Benchmark for C4H8CdCl2N8 (P21/c)

Volume. Calculations give 11.26 Å³/atom with r2SCAN+rVV10. Experiment gives 11.85 Å³/atom (298 K, diffraction).